DFT results

LDA gives BAs (boron monoarsenide) in P63/mmc an E_f of 0.43 eV per atom. PBE0@PBE gives the (110) facet of ordered Zn0.5Cd0.5Te in I-42d (6.7 Å thick film) a calculated band gap of 3.00 eV. PBEsol predicts that a neutral vacant Sc site (VSc) in thortveitite-type scandium pyrosilicate (periodic cell with 33 atoms) has a mean outward displacement of first-shell atoms from the defect site of 0.399 angstrom and a max. displacement of host atoms of 0.706 angstrom. LDA gives the (11-20) facet of nickeline (nickel monoarsenide) (3.6 Å thick film) an electronic density of states near the Fermi level (within about 0.4 eV) of 0.519 states/eV per atom. PBE+D3(BJ) gives the (100) surface of GeSiO4 in P21 (8.8 Å film) an ionization potential of 8.26 eV. PBE gives the (100) surface of FeB-type HfSi in Pnma (6.8 Å film) a vacuum work function of 2.87 eV. PBEsol predicts that a neutral Li vacancy in LiHS in Ama2 (48-atom cell) has a total spin moment ms of the cell of 1 Bohr magnetons and a largest atomic spin magnetic moment of 0.075 Bohr magnetons. LDA gives an atomically thin sheet of Ni2P2As3F3 in Cm (layer count 2) (remark: doubtful) an electronic density of states near the Fermi level (within about 0.2 eV) of 0.235 states/eV per atom. HSE06 predicts that the (100) facet of ordered SnS0.5Se0.5 in Pmn21 (6.2 Å thick film) has a calculated band gap of 1.22 eV. r2SCAN predicts that the (010) surface of CdSb in Pbca (12.4 Å film) has an E_vac − E_CBM of 3.88 eV. PBE0@PBE gives an atomically thin sheet of ZrHf3S4Se4 in P3m1 (layer count 2) a calculated band gap of 2.10 eV. HSEsol gives an atomically thin sheet of PtS2 (platinum(IV) sulfide) in P-3m1 (layer count 2) a calculated Eg (direct) of 1.921 eV. r²SCAN+rVV10 gives the (100) facet of ordered Ge0.75Si0.25 in C2/m (19.5 Å slab, dangling bonds saturated with H) a calculated band gap of 0.91 eV. PBEsol predicts that a neutral interstitial B atom (B_i) in MoN (molybdenum mononitride) in P63/mmc (periodic cell with 32 atoms) has an electronic density of states near the Fermi level (within about 0.4 eV) of 0.451 states/eV per atom. r2SCAN gives 15R-SiC in R3m a calculated largest energy gap near the Fermi level of 2.325 eV and a calculated energy gap between occupied and unoccupied states of 2.325 eV. As measured, it has a band gap of 3.0 eV (15R, indirect). WC gives the (100) surface of In2Ga3P5 in Imm2 (8.0 Å film) an ionization potential of 5.32 eV. r2SCAN predicts that InAl2Sb3 (indium aluminum antimonide) in P3m1 has an a-axis length of 4.457 angstrom, a cell parameter along the c axis of 10.93 angstrom, a density ρ of 4.715 g/cc, a ⟨dNN⟩ of 2.698 angstrom and a minimum interatomic distance of 2.665 angstrom. SCAN gives the (110) facet of cassiterite (stannic oxide) (13.5 Å thick film) (remark: doubtful: it includes the strain energy of another functional's geometry) a surface energy per unit area of 1.37 J/m². r²SCAN+D3(BJ) predicts that Sn on the Nb site (SnNb) in HfTaNbC3 (hafnium tantalum niobium carbide) in I4mm (substitution level 1/5) has a substitutional energy of 5.30 eV. PBEsol predicts that the (010) surface of monoclinic HfO2 in P21/c (7.7 Å film) has an ionization potential of 3.72 eV. GLLB-SC predicts that an atomically thin sheet of ordered GeS0.5Se0.5 in P21/m (thickness 1 layer) has a calculated Eg (direct) of 2.221 eV. When bulk GeS0.5Se0.5 (alloy, Pnma) is measured, the smallest direct gap is 1.38 eV (polarised absorption and photoreflectance). r2SCAN gives a neutral interstitial H atom (H_i) in Se (elemental selenium) in P3121 ((0001) biaxial strain ε = -1%, 27-atom cell, relative to the pure elements) (remark: doubtful: it includes the strain energy of another functional's geometry) a formation enthalpy of 1.00 eV. r2SCAN gives a neutral vacant O site (VO) (site 4 of 9) in NaH2As3O9 in P-1 (pure-element reservoirs, 30-atom supercell) (remark: doubtful: it includes the strain energy of another functional's geometry) a formation enthalpy of 2.86 eV. PBE predicts that the (11-20) facet of LiOsO3 (lithium osmate) in R-3c (5.1 Å thick film) (remark: doubtful: it includes the strain energy of another functional's geometry) has a surface energy per unit area of 1.19 J/m². PBE predicts that the (010) surface of In2GaAl2As5 in Cm (6.3 Å film) has a surface energy per unit area of 0.60 J/m². MACE-MPA-0+D3(BJ) (machine-learned potential) predicts that an atomically thin sheet of ordered InSe0.5S0.5 in Cm (thickness 1 layer) has a cleavage energy of 0.30 J/m². r2SCAN predicts that GaInS3 (gallium indium sulfide) in R-3 has a mean clamped-ion dielectric constant of 8.492 and a static refractive index n(0) averaged over directions of 2.914. LDA predicts that intermetallic LaBiPb2 in P4/mmm has a ΘD (elastic) of 143.3 K. PBE gives the (110) facet of TiHfGe2Si2 in F222 (8.7 Å thick film) a vacuum work function of 3.99 eV. PBEsol predicts that C15 ZrMo2 in Fd-3m has an electronic density of states near the Fermi level (within about 0.4 eV) of 0.626 states/eV per atom. revPBE gives the (010) facet of Na2CdSnSe4 (sodium cadmium tin selenide) in C2/m (4.0 Å thick film) an E_vac − E_CBM of 3.37 eV. PBEsol gives the (0001) surface of β-Ge3N4 in P63/m (7.7 Å film) an E_vac − E_CBM of 5.14 eV.